Relaxed structures from a DFT study of interstitial Ta in BN (F-43m)

They can include metastable forms and reference structures, such as a clean host or a free molecule. Learned potentials proposed many of the starting structures, and made any amorphous part.

A periodic cell (B140N140Ta, charge -1), relaxed in r2SCAN with forces of up to 0.31 eV/Å left:
281
Lattice="0 -10.829 -7.2194 10.829 7.2194 0 7.2194 0 10.829" pbc="T T T"
N 0.886 -9.965 -6.274
N 2.699 -8.152 -6.268
N 9.915 -4.529 -6.3
N 4.569 -6.319 -6.235
B 3.609 -9.037 -5.395
B 1.796 -7.223 -5.396
B 5.44 -7.221 -5.377
B 7.234 -5.415 -5.387
B 9.021 -3.611 -5.403
B 10.817 -1.811 -5.398
N 2.714 -9.936 -4.505
N 0.897 -8.12 -4.504
N 4.52 -8.127 -4.497
N 2.706 -6.311 -4.501
N 6.336 -6.317 -4.485
N 4.515 -4.498 -4.491
N 8.126 -4.508 -4.5
N 6.311 -2.696 -4.501
N 9.921 -2.698 -4.513
B 1.811 -9.02 -3.615
B 3.612 -7.218 -3.608
B 7.229 -7.22 -3.598
B 1.802 -5.407 -3.604
B 5.415 -5.409 -3.601
B 9.035 -5.404 -3.611
B 3.605 -3.596 -3.595
B 7.214 -3.598 -3.61
B 10.839 -3.588 -3.632
B 9.019 -1.783 -3.622
B 10.826 0.012 -3.614
N 9.945 -4.466 -2.757
N 2.711 -8.116 -2.712
N 6.32 -8.126 -2.707
N 4.509 -6.314 -2.71
N 8.129 -6.311 -2.708
N 2.705 -4.506 -2.701
N 6.306 -4.504 -2.716
N 4.505 -2.697 -2.699
N 8.113 -2.67 -2.735
N 11.745 -2.689 -2.728
N 6.303 -0.888 -2.703
N 9.928 -0.878 -2.726
N 8.123 0.899 -2.707
N 11.732 0.91 -2.707
B 10.899 -5.353 -1.895
B 9.027 -3.543 -1.866
B 3.616 -9.021 -1.814
B 5.41 -7.222 -1.812
B 3.612 -5.411 -1.805
B 7.203 -5.413 -1.823
B 1.8 -3.608 -1.8
B 5.409 -3.602 -1.805
B 12.661 -3.59 -1.83
B 3.6 -1.798 -1.797
B 7.209 -1.786 -1.81
B 10.838 -1.768 -1.838
B 5.393 0.015 -1.802
B 9.024 0.008 -1.813
B 12.64 0.008 -1.809
B 7.222 1.795 -1.81
B 10.827 1.807 -1.804
N 10.025 -6.228 -1.087
N 8.066 -4.442 -0.999
N 9.942 -2.632 -0.968
N 4.507 -8.127 -0.911
N 8.117 -8.132 -0.911
N 2.712 -6.313 -0.905
N 6.3 -6.324 -0.921
N 4.513 -4.511 -0.905
N 11.781 -4.468 -0.945
N 2.704 -2.709 -0.897
N 6.305 -2.693 -0.91
N 13.553 -2.695 -0.915
N 0.882 -0.926 -0.883
N 4.501 -0.898 -0.898
N 8.115 -0.885 -0.913
N 11.743 -0.887 -0.912
N 6.305 0.91 -0.904
N 9.927 0.905 -0.904
N 8.118 2.703 -0.899
N 11.73 2.706 -0.899
N 9.915 4.501 -0.893
B 9.157 -5.059 -0.274
B 12.723 -5.376 -0.051
B 10.878 -3.519 -0.051
B 5.384 -9.057 0
B 7.149 -7.274 -0.006
B 3.618 -7.219 -0.005
B 5.423 -5.423 -0.006
B 3.615 -3.612 -0.003
B 7.206 -3.593 -0.012
B 14.446 -3.606 -0.005
B 1.8 -1.816 0.01
B 5.41 -1.797 -0.006
B 9.024 -1.783 -0.023
B 12.656 -1.788 -0.007
B 3.595 -0.015 0.021
B 7.21 0.01 -0.006
B 10.834 0.002 -0.006
B 5.396 1.815 -0.008
B 9.022 1.804 0
B 12.638 1.803 -0.002
B 7.215 3.605 0.005
B 10.825 3.603 0.005
B 9.014 5.401 0.012
B 10.81 7.191 0.024
N 9.869 -4.239 0.698
N 6.238 -8.197 0.904
N 4.516 -6.324 0.9
N 2.713 -4.517 0.897
N 6.332 -4.533 0.892
N 13.561 -4.489 0.901
N 4.523 -2.714 0.894
N 8.094 -2.669 0.885
N 11.769 -2.674 0.897
N 15.325 -2.727 0.904
N 2.708 -0.922 0.916
N 6.309 -0.89 0.895
N 9.931 -0.899 0.895
N 13.549 -0.895 0.899
N 4.507 0.903 0.907
N 8.121 0.903 0.9
N 11.736 0.901 0.899
N 6.317 2.706 0.907
N 9.927 2.702 0.905
N 8.12 4.505 0.915
N 11.73 4.501 0.908
N 7.864 -6.572 1.037
Ta 9.928 -6.319 1.019
B 8.619 -7.624 1.748
B 7.133 -9.111 1.83
B 5.396 -7.246 1.816
B 7.193 -5.497 1.829
B 3.62 -5.421 1.797
B 5.435 -3.624 1.79
B 9.022 -3.573 1.752
B 12.658 -3.587 1.808
B 16.212 -3.643 1.814
B 3.624 -1.815 1.798
B 7.213 -1.793 1.789
B 10.841 -1.801 1.798
B 14.44 -1.808 1.81
B 1.805 -0.019 1.82
B 5.415 0.005 1.798
B 9.025 -0.002 1.799
B 12.641 -0.002 1.8
B 7.22 1.803 1.804
B 10.832 1.799 1.802
B 9.025 3.603 1.811
B 12.644 3.602 1.799
B 10.831 5.405 1.811
B 10.898 -5.344 2.358
N 6.264 -9.981 2.735
N 4.527 -4.521 2.692
N 8.142 -4.541 2.694
N 15.325 -4.53 2.721
N 6.331 -2.714 2.691
N 9.937 -2.701 2.706
N 13.548 -2.695 2.719
N 4.525 -0.906 2.696
N 8.123 -0.902 2.7
N 11.737 -0.902 2.704
N 15.328 -0.915 2.721
N 6.32 0.902 2.704
N 9.929 0.897 2.702
N 13.543 0.896 2.7
N 8.126 2.704 2.71
N 11.74 2.698 2.698
N 9.931 4.508 2.71
N 13.559 4.504 2.688
N 11.74 6.31 2.704
N 6.271 -6.341 2.758
N 11.827 -4.414 2.837
N 7.997 -8.246 2.865
N 10.036 -6.204 3.093
B 5.405 -5.427 3.621
B 7.233 -3.625 3.591
B 14.44 -3.611 3.626
B 5.433 -1.811 3.591
B 9.024 -1.807 3.604
B 12.637 -1.794 3.619
B 16.22 -1.82 3.631
B 3.624 -0.003 3.602
B 7.223 -0.002 3.604
B 10.831 -0.008 3.602
B 14.435 -0.004 3.615
B 5.42 1.802 3.613
B 9.028 1.799 3.607
B 12.644 1.794 3.595
B 10.846 3.607 3.598
B 14.467 3.602 3.582
B 12.667 5.413 3.582
B 8.997 -9.074 3.675
B 7.169 -7.243 3.671
B 10.847 -7.235 3.725
B 9.006 -5.391 3.723
B 12.688 -5.414 3.684
B 10.83 -3.549 3.681
N 6.32 -4.517 4.508
N 4.541 -2.711 4.482
N 8.121 -2.709 4.509
N 15.33 -2.712 4.53
N 6.323 -0.907 4.502
N 9.924 -0.907 4.509
N 13.534 -0.9 4.518
N 4.52 0.9 4.506
N 8.122 0.896 4.506
N 11.734 0.886 4.494
N 15.33 0.898 4.522
N 9.937 2.701 4.501
N 13.571 2.696 4.474
N 11.783 4.519 4.457
N 13.562 6.32 4.489
N 8.089 -6.32 4.559
N 13.563 -4.507 4.555
N 9.921 -4.45 4.591
N 11.736 -2.671 4.551
N 17.107 -0.915 4.553
B 12.701 3.605 5.348
B 7.205 -5.413 5.432
B 5.425 -3.614 5.401
B 12.636 -3.597 5.44
B 7.217 -1.812 5.407
B 10.825 -1.783 5.438
B 14.43 -1.801 5.424
B 5.42 -0.005 5.407
B 9.018 -0.011 5.408
B 12.631 -0.001 5.417
B 16.224 -0.001 5.43
B 7.221 1.8 5.413
B 10.829 1.78 5.392
B 14.444 1.798 5.41
B 9.042 3.619 5.398
B 14.478 5.412 5.378
B 10.838 -5.398 5.451
B 9.02 -3.58 5.45
N 11.798 2.642 6.218
N 13.609 4.518 6.249
N 8.113 -4.503 6.333
N 6.313 -2.714 6.314
N 9.92 -2.684 6.345
N 8.109 -0.916 6.314
N 11.725 -0.89 6.331
N 15.327 -0.895 6.322
N 6.306 0.886 6.311
N 9.915 0.88 6.301
N 13.539 0.893 6.316
N 17.134 0.908 6.326
N 15.35 2.7 6.307
N 15.35 6.314 6.306
B 11.184 3.733 6.941
B 7.212 -3.609 7.226
B 9.013 -1.797 7.233
B 12.625 -1.792 7.23
B 7.182 -0.041 7.223
B 10.813 0.01 7.227
B 14.432 0.002 7.222
B 8.968 1.729 7.216
B 12.641 1.787 7.214
B 16.24 1.804 7.221
B 14.453 3.602 7.199
B 16.231 5.4 7.216
N 12.003 4.443 7.915
N 8.112 -2.708 8.132
N 6.285 -0.935 8.127
N 9.911 -0.899 8.136
N 8.042 0.817 8.127
N 11.703 0.914 8.125
N 13.567 2.672 8.112
N 17.139 2.708 8.127
N 15.332 4.502 8.12
N 9.67 2.445 8.259
B 7.202 -1.819 9.034
B 8.991 -0.024 9.044
B 12.663 3.601 8.976
B 16.234 3.604 9.028
B 14.431 5.411 9.027
B 10.741 1.774 9.057
N 11.698 2.724 9.921
N 13.535 4.514 9.934
N 9.898 0.853 9.986

A periodic cell (B140N140Ta, net moment 1 μB), relaxed in r2SCAN with forces of up to 0.29 eV/Å left:
281
Lattice="0 -10.829 -7.2194 10.829 7.2194 0 7.2194 0 10.829" pbc="T T T"
N 0.905 -9.939 -6.333
N 2.716 -8.134 -6.338
N 9.926 -4.506 -6.32
B 3.62 -9.029 -5.43
B 1.811 -7.242 -5.45
B 5.426 -7.221 -5.429
B 7.227 -5.413 -5.427
B 9.022 -3.61 -5.419
B 10.827 -1.827 -5.441
N 0.903 -8.162 -4.563
N 2.729 -6.339 -4.562
N 4.552 -4.517 -4.558
N 2.717 -9.931 -4.523
N 4.524 -8.128 -4.53
N 6.328 -6.318 -4.526
N 8.122 -4.512 -4.514
N 6.323 -2.712 -4.514
N 9.922 -2.708 -4.516
B 1.836 -5.444 -3.7
B 3.672 -3.604 -3.688
B 10.819 -0.063 -3.689
B 1.807 -9.045 -3.638
B 3.627 -7.233 -3.646
B 7.206 -7.219 -3.596
B 5.441 -5.417 -3.642
B 9.02 -5.41 -3.602
B 7.221 -3.611 -3.612
B 10.826 -3.592 -3.594
B 5.423 -1.805 -3.613
B 9.017 -1.812 -3.614
N 2.818 -4.506 -2.853
N 11.723 0.792 -2.855
N 2.718 -8.153 -2.754
N 4.548 -6.325 -2.754
N 6.308 -8.119 -2.7
N 8.114 -6.312 -2.698
N 6.318 -4.513 -2.711
N 9.921 -4.502 -2.697
N 4.523 -2.708 -2.72
N 8.118 -2.71 -2.707
N 11.729 -2.693 -2.7
N 6.32 -0.905 -2.709
N 9.921 -0.912 -2.719
N 8.12 0.902 -2.715
B 1.882 -3.562 -2.075
B 10.779 1.728 -2.075
B 3.679 -5.411 -1.903
B 12.63 -0.065 -1.902
B 3.611 -9.025 -1.811
B 5.419 -7.219 -1.809
B 9.013 -7.214 -1.789
B 7.217 -5.411 -1.801
B 10.823 -5.399 -1.789
B 5.417 -3.609 -1.808
B 9.019 -3.606 -1.8
B 12.631 -3.591 -1.793
B 3.611 -1.812 -1.817
B 7.22 -1.806 -1.807
B 10.824 -1.798 -1.803
B 5.414 -0.005 -1.811
B 9.026 -0.001 -1.815
B 7.215 1.804 -1.813
N 1.035 -4.645 -1.612
N 2.759 -6.366 -1.065
N 9.789 4.651 -1.024
N 4.504 -8.111 -0.905
N 8.113 -8.116 -0.892
N 6.312 -6.315 -0.899
N 9.92 -6.308 -0.892
N 4.505 -4.524 -0.907
N 8.117 -4.508 -0.897
N 11.725 -4.495 -0.893
N 2.678 -2.749 -0.908
N 6.315 -2.71 -0.901
N 9.924 -2.699 -0.898
N 13.533 -2.69 -0.898
N 0.9 -0.897 -0.911
N 4.509 -0.913 -0.907
N 8.125 -0.9 -0.903
N 11.739 -0.888 -0.905
N 6.314 0.896 -0.909
N 9.963 0.932 -0.907
N 8.112 2.709 -0.909
B 12.611 1.828 -0.701
Ta 11.094 3.345 -0.082
B 5.406 -9.013 -0.001
B 3.598 -7.207 0.001
B 7.214 -7.217 0.005
B 5.41 -5.418 0.006
B 9.02 -5.41 0.006
B 12.627 -5.402 0
B 3.609 -3.632 0.039
B 7.216 -3.61 0.005
B 10.825 -3.599 0.006
B 14.433 -3.595 0
B 5.41 -1.813 0.005
B 9.023 -1.802 0.007
B 12.634 -1.791 0.007
B 1.837 -1.75 0.025
B 3.627 0.01 -0.004
B 7.204 -0.017 0.002
B 10.847 0.003 0.04
B 5.422 1.806 -0.008
B 8.964 1.774 0.027
B 7.22 3.615 -0.006
B 8.998 5.443 -0.029
B 12.388 2.048 0.78
N 6.312 -8.119 0.904
N 4.505 -6.312 0.912
N 8.118 -6.315 0.906
N 11.73 -6.311 0.901
N 6.313 -4.513 0.908
N 9.923 -4.506 0.906
N 13.527 -4.497 0.897
N 4.514 -2.709 0.914
N 8.118 -2.707 0.906
N 11.727 -2.695 0.906
N 15.333 -2.691 0.898
N 2.748 -0.871 0.902
N 6.308 -0.914 0.903
N 9.92 -0.903 0.915
N 13.529 -0.889 0.912
N 4.526 0.906 0.893
N 8.084 0.864 0.908
N 6.322 2.707 0.895
N 8.119 4.514 0.896
N 2.833 -4.462 1.132
N 11.678 0.776 1.13
N 9.743 2.554 1.068
N 11.886 4.693 1.07
B 7.216 -9.025 1.801
B 5.411 -7.223 1.809
B 9.024 -7.22 1.801
B 7.217 -5.417 1.808
B 10.829 -5.411 1.802
B 5.421 -3.614 1.825
B 9.021 -3.609 1.808
B 12.63 -3.598 1.804
B 16.231 -3.593 1.793
B 3.623 -1.794 1.831
B 7.214 -1.81 1.811
B 10.828 -1.808 1.824
B 14.436 -1.796 1.806
B 1.813 0.008 1.806
B 5.418 0 1.806
B 9.01 -0.011 1.833
B 7.206 1.8 1.814
B 8.976 3.6 1.847
B 10.839 5.463 1.849
B 12.633 -0.057 1.9
B 10.783 1.781 1.922
B 14.497 1.801 1.902
B 12.661 3.656 1.927
N 6.313 -9.927 2.699
N 8.123 -8.127 2.7
N 6.319 -6.322 2.711
N 9.928 -6.318 2.701
N 8.121 -4.514 2.707
N 11.732 -4.509 2.701
N 15.31 -4.474 2.696
N 6.319 -2.707 2.716
N 9.922 -2.71 2.713
N 13.529 -2.697 2.708
N 4.523 -0.894 2.716
N 8.111 -0.911 2.718
N 15.339 -0.903 2.711
N 6.313 0.901 2.711
N 8.084 2.707 2.748
N 9.924 4.515 2.723
N 11.733 6.358 2.748
N 4.558 -4.512 2.77
N 11.727 -0.944 2.769
N 9.881 0.867 2.8
N 13.546 0.889 2.766
N 11.717 2.72 2.84
N 13.574 4.558 2.8
B 9.027 -9.033 3.595
B 7.219 -7.229 3.601
B 10.836 -7.224 3.594
B 5.434 -5.417 3.635
B 9.027 -5.419 3.601
B 12.642 -5.412 3.596
B 7.222 -3.612 3.613
B 10.833 -3.612 3.606
B 14.431 -3.596 3.597
B 5.418 -1.799 3.619
B 9.021 -1.808 3.616
B 12.631 -1.822 3.633
B 16.241 -1.809 3.604
B 3.614 0.006 3.615
B 7.214 0.002 3.617
B 14.441 -0.008 3.636
B 5.416 1.806 3.608
B 10.814 -0.019 3.653
B 8.997 1.8 3.651
B 12.629 1.806 3.671
B 10.817 3.622 3.666
B 14.459 3.625 3.655
B 12.64 5.445 3.654
N 8.126 -6.327 4.498
N 11.744 -6.322 4.491
N 6.33 -4.514 4.523
N 9.933 -4.517 4.499
N 13.546 -4.51 4.496
N 4.524 -2.694 4.534
N 8.122 -2.708 4.51
N 11.738 -2.719 4.517
N 15.34 -2.706 4.509
N 6.315 -0.895 4.513
N 9.92 -0.913 4.531
N 13.538 -0.913 4.53
N 17.144 -0.914 4.499
N 4.515 0.909 4.511
N 8.102 0.906 4.533
N 11.725 0.891 4.546
N 15.345 0.895 4.522
N 9.906 2.713 4.545
N 13.541 2.713 4.539
N 11.724 4.536 4.543
N 13.539 6.344 4.536
B 7.223 -5.425 5.4
B 10.851 -5.421 5.381
B 5.414 -3.604 5.412
B 9.033 -3.609 5.396
B 12.654 -3.616 5.394
B 7.218 -1.794 5.403
B 10.834 -1.807 5.41
B 14.441 -1.81 5.418
B 5.412 0.01 5.414
B 9.017 0.007 5.416
B 12.634 -0.007 5.428
B 16.238 -0.012 5.403
B 7.209 1.812 5.423
B 10.821 1.806 5.431
B 14.434 1.804 5.416
B 12.628 3.621 5.427
B 14.437 5.431 5.424
N 8.13 -4.518 6.291
N 6.311 -2.693 6.296
N 9.941 -2.7 6.288
N 8.117 -0.881 6.296
N 11.734 -0.907 6.322
N 15.34 -0.909 6.316
N 6.307 0.92 6.313
N 9.922 0.903 6.325
N 13.536 0.899 6.323
N 17.136 0.885 6.285
N 11.727 2.711 6.325
N 15.323 2.709 6.296
N 13.525 4.525 6.315
N 15.335 6.334 6.315
B 7.207 -3.594 7.162
B 9.025 -1.77 7.171
B 7.211 0.022 7.202
B 10.831 -0.001 7.219
B 14.438 -0.005 7.217
B 9.021 1.808 7.222
B 12.633 1.805 7.219
B 16.208 1.802 7.171
B 10.826 3.615 7.222
B 14.42 3.618 7.201
B 16.233 5.432 7.203
N 8.119 -2.651 8.029
N 17.09 2.712 8.027
N 6.309 -0.864 8.084
N 9.926 -0.904 8.114
N 8.12 0.906 8.117
N 11.732 0.9 8.119
N 9.926 2.709 8.121
N 13.533 2.709 8.115
N 15.306 4.524 8.082
B 7.186 -1.76 8.987
B 9.024 0.001 9.016
B 10.831 1.804 9.017
B 12.635 3.613 9.017
B 16.198 3.644 8.987
B 14.426 5.432 9.011
N 9.932 0.9 9.917
N 11.736 2.706 9.916
N 13.538 4.517 9.915
B 7.216 -0.002 10.821

A periodic cell (B64N64Ta, charge +3), relaxed in HSE06 with forces of up to 0.38 eV/Å left:
129
Lattice="-7.2194 0 7.2194 0 7.2194 7.2194 -7.2194 7.2194 0" pbc="T T T"
B -2.334 2.321 1.284
B -5.439 7.234 1.801
B -7.186 8.997 1.83
N -2.685 2.699 2.719
N -4.531 4.532 2.682
N -6.34 6.326 2.695
N -8.128 8.116 2.709
B -0.004 3.615 3.613
B -3.662 3.658 3.617
B -5.445 5.439 3.603
B -7.229 7.217 3.609
B -9.013 9.003 3.646
B -5.438 9.026 3.592
N -4.532 2.726 4.488
N -6.338 4.529 4.495
N -2.731 4.529 4.49
N -8.146 6.322 4.502
N -4.537 6.33 4.494
N -9.948 8.127 4.502
N -6.34 8.129 4.498
N -8.142 9.935 4.5
B -3.629 1.822 5.406
B -5.434 3.633 5.4
B -1.831 3.621 5.404
B -7.229 5.44 5.387
B -3.641 5.428 5.399
B -0.032 5.43 5.397
B -9.041 7.233 5.399
B -5.445 7.223 5.388
B -7.254 9.028 5.397
B -5.514 10.845 5.356
N -6.341 2.721 6.3
N -8.157 4.512 6.312
N -4.535 4.527 6.298
N -9.959 6.326 6.312
N -6.338 6.329 6.296
N -2.73 6.335 6.296
N -11.755 8.14 6.299
N -8.151 8.132 6.296
N -4.532 8.14 6.291
N -9.952 9.942 6.297
N -6.369 9.938 6.286
N -8.153 11.749 6.294
Ta -10.607 3.701 7.134
B -5.428 1.819 7.209
B -7.215 3.641 7.185
B -3.632 3.623 7.203
B -5.434 5.427 7.194
B -1.831 5.422 7.205
B -8.958 5.552 7.22
B -3.662 7.209 7.168
B -0.005 7.214 7.21
B -10.859 7.251 7.212
B -7.228 7.253 7.195
B -9.052 9.042 7.201
B -5.512 9.016 7.179
B -7.266 10.845 7.2
B -5.515 12.691 7.2
N -8.11 2.683 8.146
N -6.341 4.524 8.104
N -11.757 6.335 8.106
N -4.532 6.336 8.098
N -8.09 6.387 8.11
N -13.551 8.127 8.11
N -9.95 8.14 8.104
N -6.354 8.127 8.094
N -2.685 8.106 8.126
N -11.754 9.941 8.103
N -8.151 9.943 8.101
N -9.952 11.746 8.102
N -6.369 11.757 8.105
N -8.142 13.544 8.108
N -4.713 9.866 8.172
N -9.733 4.794 8.331
B -5.428 3.617 9.007
B -3.629 5.42 9.004
B -7.201 5.46 9.012
B -5.456 7.219 8.996
B -9.038 7.267 9.015
B -10.855 9.04 9.006
B -7.252 9.046 9
B -3.876 9.009 9.035
B -9.052 10.844 9.004
B -5.511 10.865 9.028
B -7.253 12.648 9.017
B -9.013 14.399 9.042
B -8.964 3.833 9.131
B -10.861 5.532 9.088
N -6.327 6.339 9.906
N -9.945 6.377 9.947
N -11.757 8.135 9.908
N -8.134 8.143 9.902
N -4.56 8.108 9.936
N -13.55 9.934 9.916
N -9.95 9.939 9.904
N -6.353 9.951 9.916
N -11.755 11.745 9.904
N -8.15 11.748 9.911
N -9.947 13.542 9.916
N -8.074 4.567 9.976
B -5.439 5.426 10.802
B -9.043 5.461 10.846
B -10.857 7.237 10.809
B -7.236 7.24 10.806
B -3.622 7.226 10.82
B -9.038 9.031 10.779
B -5.456 9.05 10.827
B -10.859 10.834 10.795
B -7.228 10.851 10.793
B -9.041 12.647 10.812
N -8.138 6.333 11.712
N -9.944 8.098 11.668
N -6.328 8.138 11.706
N -11.757 9.937 11.707
N -8.092 9.935 11.658
N -13.582 11.745 11.689
N -9.958 11.733 11.717
N -11.758 13.567 11.697
B -10.861 8.959 12.515
B -8.959 10.824 12.494
B -9.044 7.2 12.585
B -5.439 7.245 12.621
B -7.202 9.034 12.586
B -10.89 12.689 12.576
N -9.742 9.717 13.253
N -11.974 11.856 13.408
N -8.076 8.071 13.478
N -13.583 13.576 13.519
B -8.969 8.915 14.209

A periodic cell (B64N64Ta, charge +2, net moment 1 μB), relaxed in HSE06 with forces of up to 0.23 eV/Å left:
129
Lattice="-7.2194 0 7.2194 0 7.2194 7.2194 -7.2194 7.2194 0" pbc="T T T"
B -2.328 2.317 1.284
B -5.433 7.231 1.797
B -7.185 9.001 1.828
N -2.676 2.696 2.729
N -4.527 4.526 2.679
N -6.335 6.324 2.694
N -8.124 8.114 2.711
B -3.654 3.65 3.607
B -5.438 5.434 3.601
B -7.226 7.216 3.61
B -9.011 9.005 3.647
B -5.433 9.03 3.596
N -4.531 2.724 4.488
N -6.335 4.527 4.495
N -2.728 4.528 4.489
N -8.143 6.321 4.503
N -4.533 6.33 4.494
N -9.946 8.127 4.502
N -6.335 8.129 4.5
N -8.138 9.936 4.501
B -3.629 1.82 5.404
B -5.433 3.631 5.399
B -1.829 3.621 5.402
B -7.231 5.433 5.393
B -3.637 5.428 5.398
B -9.042 7.23 5.402
B -5.439 7.225 5.392
B -7.249 9.03 5.399
B -5.51 10.859 5.354
N -6.339 2.72 6.3
N -8.15 4.513 6.31
N -4.533 4.527 6.298
N -9.955 6.331 6.309
N -6.335 6.329 6.297
N -2.728 6.336 6.296
N -11.754 8.139 6.298
N -8.149 8.133 6.296
N -4.528 8.143 6.297
N -9.95 9.942 6.297
N -6.369 9.939 6.287
N -8.153 11.75 6.294
B -5.428 1.818 7.208
B -7.224 3.638 7.189
B -3.631 3.623 7.203
Ta -10.693 3.662 7.164
B -5.433 5.427 7.196
B -1.829 5.424 7.205
B -8.969 5.539 7.229
B -10.855 7.244 7.208
B -7.232 7.247 7.197
B -3.655 7.219 7.176
B -9.05 9.04 7.201
B -5.521 9.007 7.191
B -7.263 10.845 7.2
B -5.511 12.694 7.186
N -6.338 4.525 8.104
N -11.755 6.334 8.102
N -4.531 6.337 8.1
N -8.088 6.387 8.108
N -13.547 8.127 8.109
N -9.949 8.139 8.104
N -6.366 8.116 8.097
N -2.677 8.093 8.127
N -11.752 9.941 8.103
N -8.152 9.942 8.101
N -9.95 11.747 8.102
N -6.368 11.757 8.104
N -8.138 13.543 8.107
N -8.1 2.681 8.155
N -4.772 9.836 8.205
N -9.724 4.799 8.314
B -5.428 3.619 9.008
B -3.628 5.423 9.006
B -7.203 5.46 9.012
B -5.455 7.221 8.999
B -9.036 7.262 9.012
B -10.852 9.039 9.007
B -7.256 9.042 9.004
B -3.872 9.026 9.023
B -9.05 10.845 9.006
B -5.521 10.853 9.037
B -7.249 12.647 9.015
B -9.011 14.398 9.04
B -8.978 3.845 9.112
B -10.843 5.517 9.07
N -6.327 6.339 9.907
N -9.943 6.375 9.944
N -11.754 8.135 9.908
N -8.137 8.141 9.903
N -4.556 8.111 9.933
N -13.545 9.935 9.919
N -9.949 9.94 9.905
N -6.366 9.948 9.927
N -11.754 11.747 9.904
N -8.148 11.748 9.91
N -9.946 13.542 9.917
N -8.075 4.565 9.971
B -7.225 3.619 10.827
B -5.438 5.429 10.802
B -9.041 5.459 10.841
B -10.851 7.236 10.809
B -7.236 7.24 10.806
B -3.624 7.229 10.817
B -9.036 9.033 10.784
B -5.455 9.048 10.826
B -10.855 10.838 10.802
B -7.231 10.848 10.798
B -9.043 12.644 10.816
N -8.139 6.335 11.71
N -9.944 8.099 11.668
N -6.328 8.138 11.706
N -11.755 9.941 11.709
N -8.088 9.937 11.657
N -13.588 11.747 11.682
N -9.955 11.736 11.712
N -11.755 13.572 11.692
B -10.844 8.976 12.526
B -8.971 10.814 12.505
B -7.252 5.434 12.613
B -9.041 7.206 12.586
B -5.439 7.244 12.617
B -7.204 9.036 12.587
B -10.889 12.685 12.581
N -9.734 9.732 13.241
N -11.988 11.89 13.377
N -8.078 8.078 13.481
N -13.591 13.584 13.518
B -8.991 8.933 14.192
B -7.227 7.221 14.427

A periodic cell (B64N64Ta, charge +1), relaxed in HSE06 with forces of up to 0.11 eV/Å left:
129
Lattice="-7.2194 0 7.2194 0 7.2194 7.2194 -7.2194 7.2194 0" pbc="T T T"
B -2.117 1.976 0.738
B -5.458 7.238 1.788
B -7.23 9.035 1.871
B -1.767 3.688 1.985
N -4.527 4.535 2.705
N -6.344 6.336 2.697
N -8.148 8.124 2.745
N -2.743 2.739 2.807
B -3.64 0.003 3.636
B -5.437 1.821 3.616
B -0.014 3.635 3.639
B -5.439 5.439 3.604
B -1.827 5.448 3.631
B -7.239 7.23 3.624
B -5.465 9.038 3.577
B -3.647 3.64 3.654
B -9.051 9.036 3.661
N -4.552 2.73 4.53
N -6.337 4.537 4.499
N -2.736 4.545 4.529
N -8.145 6.329 4.513
N -4.54 6.335 4.5
N -9.956 8.13 4.533
N -6.338 8.136 4.511
N -8.142 9.946 4.53
B -3.642 1.824 5.426
B -5.449 3.636 5.418
B -1.831 3.632 5.425
B -7.235 5.439 5.399
B -3.644 5.437 5.417
B -0.029 5.434 5.412
B -9.046 7.238 5.418
B -5.433 7.235 5.404
B -7.242 9.04 5.42
B -5.479 10.847 5.383
N -6.369 2.72 6.313
N -8.175 4.504 6.311
N -4.546 4.533 6.316
N -9.951 6.337 6.321
N -6.336 6.335 6.308
N -2.728 6.343 6.307
N -11.768 8.14 6.318
N -8.142 8.14 6.313
N -4.498 8.164 6.302
N -9.956 9.947 6.317
N -6.342 9.941 6.312
N -8.146 11.754 6.314
B -5.456 1.823 7.217
Ta -10.428 3.514 7.202
B -7.257 3.619 7.24
B -3.641 3.629 7.214
B -5.446 5.43 7.218
B -1.83 5.435 7.214
B -8.978 5.537 7.24
B -10.861 7.243 7.218
B -3.633 7.22 7.237
B -0.046 7.248 7.209
B -7.22 7.257 7.214
B -9.048 9.045 7.212
B -5.454 9.03 7.226
B -7.242 10.848 7.212
B -5.467 12.657 7.201
N -6.356 4.529 8.118
N -11.761 6.335 8.11
N -4.547 6.326 8.116
N -8.089 6.387 8.115
N -9.952 8.141 8.11
N -6.335 8.129 8.109
N -13.595 8.153 8.112
N -11.77 9.946 8.109
N -8.142 9.945 8.108
N -6.34 11.75 8.11
N -9.955 11.753 8.109
N -8.155 13.563 8.114
N -4.641 9.83 8.234
N -8.119 2.791 8.319
N -9.735 4.781 8.327
N -2.799 7.989 8.315
B -5.45 3.624 9.017
B -3.638 5.427 9.019
B -7.226 5.45 9.038
B -5.438 7.233 9.032
B -9.038 7.256 9.014
B -10.865 9.04 9.003
B -7.229 9.046 9.003
B -5.453 10.841 9.029
B -9.044 10.853 9.001
B -7.239 12.657 9.005
B -10.851 5.499 9.075
B -3.703 9.009 9.126
B -9.05 14.39 9.097
N -6.332 6.337 9.923
N -9.952 6.364 9.937
N -11.776 8.134 9.893
N -8.128 8.139 9.894
N -13.561 9.943 9.936
N -9.953 9.945 9.894
N -6.327 9.95 9.909
N -11.77 11.752 9.902
N -8.136 11.762 9.893
N -8.107 4.573 10.007
N -4.56 8.108 9.991
N -9.954 13.524 9.951
B -5.442 5.431 10.825
B -10.87 7.216 10.78
B -7.235 7.236 10.81
B -9.03 9.031 10.751
B -10.871 10.854 10.774
B -7.195 10.862 10.76
B -9.046 12.666 10.8
N -9.966 8.068 11.612
N -11.808 9.942 11.648
N -8.052 9.963 11.595
N -9.953 11.794 11.646
N -8.142 6.325 11.708
N -6.325 8.137 11.706
N -13.572 11.753 11.721
N -11.762 13.555 11.731
B -10.912 8.98 12.398
B -8.975 10.897 12.358
B -9.065 7.181 12.542
B -7.191 9.054 12.54
B -5.443 7.239 12.634
B -10.874 12.663 12.606
N -9.838 9.855 12.862
N -8.112 8.093 13.371
N -11.867 11.792 13.444
N -13.584 13.574 13.532
B -9.087 9.055 13.699
